First-principles data

HfNiPtBe3 (P213)
functional: PBEsol
density: 11.35 g/cm³
energy above competing phases: -70 meV/atom

Ca2SnO4 (Pmc21)
functional: HSE06
theoretical least direct gap: 4.49 eV
experiment: Ca2SnO4 (Pbam): band gap = 5.05 eV

Hf3NbNi2 (Fd-3m)
functional: r2SCAN
formation energy: -0.23 eV per atom

GeRuTe (Pmn21)
functional: HSE06
theoretical band gap: 0.76 eV

theta-Ni2Si(10-12) surface (P63/mmc), no spin
functional: r2SCAN
work function: 4.97 eV
experiment: Ni2Si (Pnma): work function = 4.94 eV

Ni4TaNb3Sb4O24 (P1)
functional: r2SCAN+U
shear modulus: 79 GPa
Young's modulus: 205 GPa

ordered Hg0.75Cd0.25Te (P-43m)
functional: r2SCAN+rVV10
density: 7.32 g/cm³
energy above competing phases: 4 meV/atom
cohesive energy: 1.94 eV/atom
states at Fermi level: 0.00 per eV per atom

Be2AuAlO4 (P-3m1), temperature: 300
functional: Boltzmann equation in r2SCAN
mean lattice thermal conductivity at 300 K by the Boltzmann equation in r2SCAN: 54.31 W/(m K)
lattice thermal conductivity in its worst direction at 300 K by the Boltzmann equation in r2SCAN: 19.25 W/(m K)
ratio of the best direction's lattice thermal conductivity to the worst's at 300 K by the Boltzmann equation in r2SCAN: 3.73
mean width of the phonons, as a share of their frequency, at 300 K by the Boltzmann equation in r2SCAN: 0.61 %
share of the lattice thermal conductivity that is tunnelling between modes at 300 K by the Boltzmann equation in r2SCAN: 0.61 %

SnSeS (R3m)
functional: HSE06+D3
net magnetic moment: 0.00 μB per atom

TbReCo(110) surface (Cmcm)
functional: r2SCAN
surface energy: 1.59 J/m²

GaVO4 (R3c)
functional: HSE06
theoretical least direct gap: 4.97 eV

Ca8MnGe (P4/nmm), wavelength: 555, thickness: 10
functional: r2SCAN, from the optical spectrum
plasma energy of the free electrons: 1.40 eV

BeInAsTe (R3m), temperature: 300
functional: r2SCAN+rVV10
lattice thermal conductivity along c at 300 K by the Boltzmann equation in r2SCAN: 8.51 W/(m K)
rise in the lattice thermal conductivity in r2SCAN with dispersion forces at 300 K with one isotope of each element: 6.1 %

Ag3PSe4 (R3), no spin
functional: r2SCAN+rVV10
theoretical band gap: 0.77 eV

Sc2Mg14N3 (P-3m1)
functional: r2SCAN
formation energy: -0.56 eV per atom

TiVC2(10-11) surface (P63/mmc)
functional: r2SCAN
surface energy: 2.47 J/m²

Be2Si2AsP3 (C2)
functional: r2SCANh
net magnetic moment: 0.00 μB per atom

LiNi7O8 (Fm-3m), double counting: fixed, bands: r2scan, kelvin: 600
functional: r2SCAN+DMFT at 600 K with a fixed double counting, paramagnetic, with an assumed rate for phonons
paramagnet's resistivity at 600 K by DMFT: 442 μΩ cm

beta-PbO
functional: r2SCAN
volume: 20.5 Å³ per atom
experiment: volume = 19.08 Å³/atom (diffraction)

Ra7BaPd2Te2 (P3m1), no spin
functional: r2SCAN+rVV10
density: 5.78 g/cm³
cohesive energy: 3.13 eV/atom
states at Fermi level: 0.459 per eV per atom

zinc-blende InP (F-43m), temperature: 300, grain: 20
functional: Boltzmann equation in r2SCAN+rVV10
mean lattice thermal conductivity at 300 K by the Boltzmann equation in r2SCAN: 70.12 W/(m K)
lattice thermal conductivity in its worst direction at 300 K by the Boltzmann equation in r2SCAN: 70.12 W/(m K)
ratio of the best direction's lattice thermal conductivity to the worst's at 300 K by the Boltzmann equation in r2SCAN: 1.00
mean width of the phonons, as a share of their frequency, at 300 K by the Boltzmann equation in r2SCAN: 0.30 %
share of the lattice thermal conductivity that is tunnelling between modes at 300 K by the Boltzmann equation in r2SCAN: 0.00 %
mean lattice thermal conductivity in r2SCAN with dispersion forces at 300 K in grains of 20 nm: 5.47 W/(m K)
experiment: thermal conductivity = 0.68 W/(cm K) (300 K, n-type)

CuPtO2 (Pmna)
functional: r2SCAN+U
density: 10.21 g/cm³
energy above competing phases: -42 meV/atom

Be2NiO3(100) surface (P42/mmc), no spin
functional: r2SCAN
remark: may be polar
surface energy: 1.88 J/m²

Cs4FeWO8 (P21/m)
functional: r2SCAN+U
density: 4.80 g/cm³
energy above competing phases: 25 meV/atom

K3InP2 (Ibam), (100) surface
functional: r2SCAN
surface energy: 0.23 J/m²

AgScHfO4 (Pnma)
functional: r2SCAN
density: 7.57 g/cm³
energy above competing phases: 101 meV/atom
cohesive energy: 6.47 eV/atom

MnV2F6 (C2/m), temperature: 300
functional: r2SCAN+U
share of the heat-carrying phonons' scattering that is by four-phonon collisions at 300 K by the Boltzmann equation in r2SCAN+U: 12.6 %
free path beyond which half of the heat is carried at 300 K by the Boltzmann equation in r2SCAN+U: 17.6 nm

Sr3LaNi4H12 (Im-3m)
functional: r2SCAN
least plasma energy over polarisations: 4.19 eV
ratio of the second-greatest to the greatest of the three principal plasma energies: 1
share of sunlight that a flat surface absorbs: 57 %
transmittance of daylight through a film 200 nm thick: 0.00 %
plasmonic quality −ε1/ε2 at 555 nm: 0.00
reflectance at 555 nm: 30 %

Mg2Ti3O8 (P-1)
functional: PBE0
formation energy: -3.12 eV per atom

Li2AlBS4 (I-4)
functional: r2SCAN
volume: 17.4 Å³ per atom

Ta4Ru2C (Fd-3m)
functional: r2SCAN
density: 14.82 g/cm³
energy above competing phases: 64 meV/atom
cohesive energy: 7.91 eV/atom
states at Fermi level: 0.91 per eV per atom

Fe2Pd (P4/mmm)
functional: G0W0 from PBEsol
lifetime of electrons at 2 eV by G0W0 from PBEsol: 2.3 fs
inelastic mean free path of electrons at 2 eV by G0W0 from PBEsol: 0.9 nm
inelastic mean free path of electrons at 5 eV by G0W0 from PBEsol: 1.1 nm
lifetime of holes at 2 eV by G0W0 from PBEsol: 3.4 fs
inelastic mean free path of holes at 2 eV by G0W0 from PBEsol: 0.7 nm
ratio of majority to minority electrons' paths at 2 eV by G0W0 from PBEsol: 33.3